{"compound": "La4Al3GaO12", "space_group": "P-1", "method": "r2SCAN meta-GGA", "E_form [eV/atom]": -3.45}
{"compound": "orthorhombic IrNi5", "space_group": "#65", "method": "DFT (PBEsol)", "mean density of states in a window of roughly ±0.2 eV centred on EF [states/eV per atom]": 1.697, "spin polarization near the Fermi level [%]": -34.17, "GH [GPa]": 111.1, "Young's modulus E in the Hill approximation [GPa]": 289.0, "maximum spin magnetic moment on a single atom [μ_B]": 0.597, "Poisson's ratio from the Hill-averaged bulk and shear moduli": 0.301}
{"compound": "monoclinic Gd6As2PSb3", "space_group": "#12", "method": "DFT (PBEsol)", "D_calc [g/cm³]": 7.794, "average nearest-neighbor distance ⟨dNN⟩ [Å]": 2.925, "cell parameter a [Å]": 7.260, "cell length b [Å]": 12.57, "cell length c [Å]": 7.362, "interaxial angle β in the conventional cell [deg]": 109.2}
{"compound": "cubic MgZrFe4", "space_group": "#216", "method": "PET-OMat-S (machine-learned potential)", "E_form [eV/atom]": -0.17}
{"compound": "monoclinic SrTa2S4O2", "space_group": "#5", "method": "DFT (PBEsol)", "E_form [eV/atom]": -1.82}
{"compound": "ZrTaNb2Ge2", "space_group": "P4mm", "method": "DFT (PBEsol)", "V/N [A^3/atom]": 17.4}
{"compound": "LuZr3", "space_group": "Pmm2", "method": "sX-LDA", "calculated E_gap [eV]": 0.00}
{"compound": "rhombohedral LiFeO3", "space_group": "#148", "method": "r2SCAN meta-GGA", "remark": "doubtful", "hole conductivity effective mass (directional harmonic mean) [m₀]": 4.087}
{"compound": "orthorhombic La2Pt2Al", "space_group": "#71", "system": "constrained to the La2Ni2Al lattice", "method": "AM05", "mean density of states in a window of roughly ±0.2 eV centred on EF [states/eV per atom]": 0.644}
{"compound": "MgZn3Zr4Rh4", "space_group": "I4mm", "method": "HSE12s", "V/N [A^3/atom]": 16.7}
{"compound": "cubic SrLa2Se4", "space_group": "#227", "method": "HSE06 hybrid DFT", "calculated E_gap [eV]": 3.13}
{"compound": "rhombohedral Ca3La2", "space_group": "#166", "method": "PET-OMat-S (machine-learned potential)", "GH [GPa]": 9.13, "Young's modulus E in the Hill approximation [GPa]": 23.80, "elastic stiffness c11 [GPa]": 38.44, "elastic stiffness c12 [GPa]": 14.46, "elastic stiffness c13 [GPa]": 8.48, "elastic stiffness c33 [GPa]": 41.76}
{"compound": "hexagonal Pd5In", "space_group": "#189", "method": "DFT (PBEsol)", "calculated E_gap [eV]": 0.00}
{"compound": "tetragonal RuZn2", "space_group": "#123", "method": "DFT (PBEsol)", "bulk modulus [GPa]": 126}
{"compound": "tetragonal Ti2Nb2C3", "space_group": "#139", "method": "LAK", "remark": "doubtful: it includes the strain energy of another functional's geometry", "E_form [eV/atom]": -0.72}
{"compound": "tetragonal AuCuIn4", "space_group": "#123", "method": "BLYP", "calculated E_gap [eV]": 0.00}
{"compound": "tetragonal LaYNb2O8", "space_group": "#82", "method": "HSE06 hybrid DFT", "V/N [A^3/atom]": 13.2}
{"compound": "tetragonal InAsO4", "space_group": "#88", "method": "DFT-LDA", "elastic stiffness c33 [GPa]": 196.2, "elastic stiffness c44 [GPa]": 41.38, "Poisson's ratio from the Hill-averaged bulk and shear moduli": 0.354, "speed of sound (longitudinal, polycrystalline) [km/s]": 6.177, "transverse wave speed cT in a polycrystalline solid [km/s]": 2.939, "ΘD (elastic) [K]": 448.6}
{"compound": "monoclinic CO2", "space_group": "#5", "system": "ε_biax = -3% in the (001) plane", "method": "optB88-vdW", "V/N [A^3/atom]": 9.0, "observed": "unstrained CO2 (Pa-3): volume = 14.82 Å³/atom (150 K, diffraction)"}
{"compound": "orthorhombic ZrTi3N4", "space_group": "#47", "method": "LDA (VWN)", "mean density of states in a window of roughly ±0.2 eV centred on EF [states/eV per atom]": 0.398}
{"compound": "tetragonal Sr2CaMgO4", "space_group": "#119", "method": "HSE06 hybrid DFT", "remark": "doubtful: it includes the strain energy of another functional's geometry", "SrCaO2–SrMgO2 mixing energy (I41/amd endmembers as reference) [meV/atom]": 26.20}
{"compound": "rhombohedral Al2Ni3As", "space_group": "#166", "system": "constrained to the Mg2Ni3As lattice", "method": "DFT-LDA", "calculated E_gap [eV]": 0.00}
{"compound": "Be6S5O", "space_group": "P31m", "method": "DFT (PBEsol)", "static relative permittivity": 7.9}
{"compound": "ScInF4", "space_group": "C2/c", "method": "DD-RSH-CAM", "calculated smallest valence-to-conduction band gap at the same k-point [eV]": 4.828}